First-principles data

crystal  space group  system  method  remark  result  experiment
amorphous In2O3  -  defect-free, quenched sample 3  HSE06 ΔSCF on r2SCAN geometries  such values missed their lab check; a learned potential made the glass  Δ(ΔBE) vs. crystalline In2O3 (mean O 1s BE minus mean In 3d BE) -0.09 eV  -
anatase (titanium dioxide)  -  Cl interstitial defect  r2SCAN  -  chlorine Bader net charge at a total defect charge of +3 0.84 e; chlorine Bader net charge at a total defect charge of +1 0.11 e; chlorine Bader net charge at a total defect charge of -1 -0.59 e  -
amorphous HfO2 film surface with an areal OH density of 6.7/nm²  -  reaction O-H* + Hf(MeCp)2Me(OMe) → O-Hf(MeCp)2(OMe)* + CH4 (Hf(MeCp)2Me(OMe) = methoxo(methyl)bis(methylcyclopentadienyl)hafnium) at a full inhibitor layer of trimethoxy(propyl)silane (bound by Si(nPr)(OMe)3 + H* → SiC5H13O2* + CH4O; 2.5 per nm²), less one molecule per cell,, slab cell with a surface area of 1.19 nm²  optB88-vdW//r2SCAN+rVV10  not checked against measurements; a spectator ligand has slipped on or left its metal; one patch of a glass that a learned potential made  saddle-point energy relative to the isolated reactants 0.56 eV; barrier height measured from the adsorbed state 1.94 eV; ΔE‡ shift of the TS level by the inhibitor (inhibited − uninhibited, best site on each) 1.21 eV  -
[Ga(C6H4O2)(OH)(H2O)3] dissolved in water  -  octahedral, singlet, ligand bound by 2 phenolic O; ligand, in any protonation state: catecholate  ωB97M-V/SMD//B3LYP-D4 with no outer waters  -  ε_HOMO -7.480 eV; LUMO energy level (E_LUMO, potentially a diffuse state) 0.470 eV; gas-to-solution transfer energy (continuum solvent model) -208.5 kJ mol⁻¹; dipole moment 15.82 D  -
(101) surface of α-cristobalite SiO2 with 4.9 Q³ silanols/nm²  -  band of the bend of OH bonded to Hf and Si (mixed with the bend of OH bonded to Si; motion of the slab's own bonds; 2 modes per cell) at the reacting site before the step Hf-O-H* + SiH3(NiPr2) → Hf-O-SiH3* + HNiPr2 (earlier: HfCl4 binds at O-H and loses Cl as HCl, then H2O replaces the grafted group's Cl with OH, releasing HCl (three times)), A_cell = 1.6 nm²  r2SCAN+rVV10  such values missed their lab check in r2SCAN+rVV10  lowest harmonic frequency in the band 996 cm^-1; harmonic frequency ω of the band's highest-frequency mode 1015 cm^-1; harmonic frequency ω seen with the IR field perpendicular to the surface plane 996 cm^-1; harmonic frequency ω as probed by a surface-parallel IR field 1005 cm^-1  -
amorphous InGaZnO_x (In/Ga/Zn molar ratio 10/1/1)  -  O atom (neighbours In at 2.08 Å (which has 4 O), Zn at 2.09 Å (5 O), In at 2.11 Å (5 O), In at 2.52 Å (6 O)), pristine structure from quench run 3, 1 eV line broadening, absolute energy scale set by the measured peak of ZnO  LAK with a full core hole on r2SCAN geometries  not checked against measurements; a learned potential made the glass  O K-edge absorption intensity at the top of peak 1 of 4 (as a cross section) 0.95 Mb; maximum cross-section σ_max of O K-edge absorption peak 2 of 4 0.87 Mb; O K-edge absorption cross section at the 3rd of 4 peaks 0.80 Mb; O K-edge absorption cross section at the 4th of 4 peaks 0.45 Mb  -
rutile-structured TiO2 with 2 yttrium substituted for titanium and 1 missing oxygen atom per 8 formula units  -  epitaxial (001) film at +2% biaxial strain, lowest in energy of the configurations tested, Imm2, referred to ideal rutile axes, a ≤ b  PBEsol  not checked against measurements; undoped rutile TiO2 comes out much too soft; includes local shifts around the defects  average Ti polar off-centering along a 0.081 Å; average Ti polar off-centering along b 0.081 Å; avg. Ti polar shift ∥ c 0.000 Å; polarization estimated from nominal ionic charges 7.8 μC cm⁻²  -
NiSi  Pnma  antisite disorder, long-range order parameter 0.50, where 1 is ordered and 0 random, atoms at rest, averaged over directions  LDA + Kubo-Greenwood on PBEsol geometries  not checked against measurements; the lattice partly rebuilt itself on relaxing; a cell changed shape, which a film might not allow  residual resistivity ρ0 150 micro-ohm cm  -
gaseous Te(SiH3)2  -  name: bis(silyl)tellurium  binary-encounter-Bethe (BEB) theory on Hartree-Fock orbitals with an ωB97M-V threshold  not checked against measurements  electron-impact TICS at 10 eV 0.507 Å²; electron-impact TICS at 12 eV 1.54 Å²; electron-impact TICS at 15 eV 3.69 Å²; electron-impact TICS at 20 eV 7.28 Å²; electron-impact TICS at 30 eV 11.7 Å²; electron-impact TICS at 50 eV 14.1 Å²  -
diamond cubic Si  Fd-3m  Ge on Si's site next to a vacancy of Si, charge -1, spin 3/2, about C3v symmetry, nucleus: Si with 4 Si at 2.36 to 2.37 Å, 2.36 Å from the atom with the most spin, mean of 6 alike  HSE06  the ground state is unsure; the isotropic part lacks core polarization  smallest-magnitude principal value of the ²⁹Si hyperfine tensor -2.20 MHz; ²⁹Si hyperfine parameter A2 (principal values ordered by magnitude) -2.77 MHz; ²⁹Si principal hyperfine coupling constant of largest magnitude -6.38 MHz  -
pseudomorphic Pd on Re(0001)  -  3 monolayers  r2SCAN+rVV10  -  work function, φ 5.31 eV; minimum interatomic distance between the first monolayer and substrate Re 2.71 Å; first-layer Bader charge per atom -0.15 e; size of the outermost atomic layer's Hirshfeld spin moment, per atom 0.29 μB; top-layer εd relative to EF -1.83 eV  -
GaF3(01-12) at its sixfold site  -  reaction GaCl3* → Ga vacancy + GaCl3(g) at a top Ga atom (originally bonded to 6 F), 2.01 nm² cell  rev-vdW-DF2//r2SCAN+rVV10  not checked against measurements; a state may be metastable  E_des of the etch product 2.11 eV  -
Ge(110), with one H on each top Ge atom  -  etch step (*Ge)(*GeH)GeF2 + HF(g) + H2O(g) → (*Ge)GeF3 + *GeH2 + H2O(g) (HF breaking the Ge-Ge chain bond, with H2O as the proton's relay; once the site has reacted with 1 HF), 1.36 nm² cell  r2SCAN+rVV10  -  Ge-F distance at the transition state (a bond that the reaction forms) 1.83 Å; O-H distance at the transition state (a bond that the reaction forms) 1.02 Å; Ge-H distance at the transition state (a bond that the reaction forms) 1.93 Å; fluorine–hydrogen separation in the transition state for the bond that breaks 1.49 Å; oxygen–hydrogen separation in the transition state for the bond that breaks 1.14 Å; TS bond distance of the Ge–Ge bond cleaved in the reaction 3.13 Å  -
SiO2/strained-Si0.75Ge0.25(001) (in-plane lattice constant of Si)  -  Si atom (bonded to 4 O at 1.60 to 1.63 Å; 3.1 Å from the defect's centre; 1.4 Å into the amorphous SiO2 from the interface) at interstitial H (charge -1; 3.3 Å into the amorphous SiO2 from the interface) in a stack  HSE06 ΔSCF  atoms' shifts narrowly missed their lab check; one small model of the interface; the alloy is an ordered stand-in; a bond of the stack has broken; the frozen core made Si's shifts 12% too large in test molecules; includes this model's interface dipole  Si 2p core-level shift relative to the mean binding energy inside defect-free Si0.75Ge0.25 3.41 eV  -
Ga,Ta-codoped polar orthorhombic ZrO2 (Pca2₁) with 6.25% Ga and 6.25% Ta on the cation sites  -  cell and ions relaxed to zero stress, single Zr28Ga2Ta2O64 SQS cell  r2SCAN  not checked against measurements  lattice constant a 5.294 Å; b 5.042 Å; c-axis lattice constant 5.077 Å  -
Rh(111) (clean surface)  -  surface Rh atom (bonded to 9 Rh, and to O of the adsorbate; 0.1 Å above the adsorbate-free surface's top heavy atom) beside intact adsorbed acetic acid, 1.01 nm⁻² coverage  r2SCAN on r2SCAN+rVV10 geometries  -  ground-state Bader charge of Rh 0.14 e; q_Bader(Rh) with the core hole (hole charge included) 0.01 e  -
β-Si3N4(0001) (6.0 NH2/nm², 6.0 NH/nm²)  -  surface N atom (bonded to 2 Si, and to Si of the adsorbate; 1.4 Å below the adsorbate-free surface's top heavy atom) beside the adsorbed product of the step N-H* + N-Si(SiCl3)Cl2* → (N)2Si(SiCl3)Cl* + HCl (earlier: Si2Cl6 binds at N-H and loses Cl as HCl; SiCl3 = trichlorosilyl), 0.67 nm⁻² coverage  r2SCAN ΔSCF on r2SCAN+rVV10 geometries  its lab check passed, but had no case like this; the product may have lower forms  N 1s core-level binding energy (CLBE, from the surface's pre-adsorption vacuum level, aligned to one measured peak) 401.06 eV; N 1s relative binding energy (substrate line set to zero) 0.64 eV; ΔBE_initial(N 1s) vs. substrate peak 0.65 eV; relaxation contribution to the N 1s chemical shift with respect to the substrate peak -0.01 eV  -
F_O defect in melt-quenched amorphous InGaZnO4 (quench rate: 270 K/ps)  -  4-fold O site, pre-defect distances 1.87/1.98 Å to Zn and 2.08/2.22 Å to In  DD-PBE0  a learned potential made the glass; not checked against measurements; one site in one model; includes a lasting rearrangement of the glass  (+1/-1) CTL below the CBM -0.28 eV  -
bare Mo(110)  -  reaction Mo(PhEt)2 → C16H19Mo* + H* (by C-H scission; Mo(PhEt)2 = bis(ethylbenzene)molybdenum) at a full inhibitor layer of butanethiol (bound by BuSH → C4H9S* + ½ H2; 5.9 per nm²), less one molecule per cell,, 1.54 nm² cell  r2SCAN+rVV10  an unconfirmed saddle  interatomic distance between the reacting carbon and hydrogen atoms at the transition state 1.60 Å; interatomic distance between the reacting hydrogen and molybdenum atoms at the transition state 1.82 Å; interatomic distance between the reacting carbon and molybdenum atoms at the transition state 3.17 Å  -
Cl⁻ formation from gaseous HfCl2(NH2)2 by electron-induced ion-pair dissociation, leaving HfCl(NH2)2⁺  -  -  r2SCAN-D4//ωB97X-D3(BJ)  not checked against measurements  thermochemical reaction threshold ΔE(0 K) 8.25 eV  -
gaseous WO2(NH2)2  -  name: diamidodioxotungsten  ωB97X-D3(BJ)  -  stockholder (Hirshfeld) charge on W 0.82 e; Hirshfeld partial charge on each oxygen atom -0.36 e; q_Hirshfeld per amido ligand -0.05 e  -
Pt_4 on β-Mo2N-structured tetragonal W2N(001), bare surface  -  lowest total energy among the structures sampled, no cluster-surface reaction  PBEsol  the same calculation in r2SCAN+rVV10 missed its lab check; rests on an intact structure that is metastable against reacting with the surface; the surface is metastable, as it has a lower form  average adatom–adatom binding energy per atom of the cluster, isolated-adatom reference (positive = attractive) -0.19 eV; energy to remove one atom from the cluster as an isolated adatom 0.10 eV; ΔE per atom relative to bulk metal -0.24 eV; E_frag (2 + 2 atoms, fragments adsorbed) 1.90 eV  -
the reaction O2* → 2 O* on Ru(0001) precovered with 2.9 C2H5 per nm²  -  1.02 nm² cell  r2SCAN+rVV10//rev-vdW-DF2  the same calculation in rev-vdW-DF2 missed its lab check on clean surfaces' barriers; the layer rearranges into a higher form than its reference, and a lower one may exist; the search may have missed a lower arrangement of the layer; no saddle, as the path falls straight to the products  ΔE from the separately adsorbed products to the top of the proposed path 4.40 eV  -
Heusler SnNi2Sc  -  -  PBEsol  -  a 6.175 Å  a = 6.228 Å (diffraction)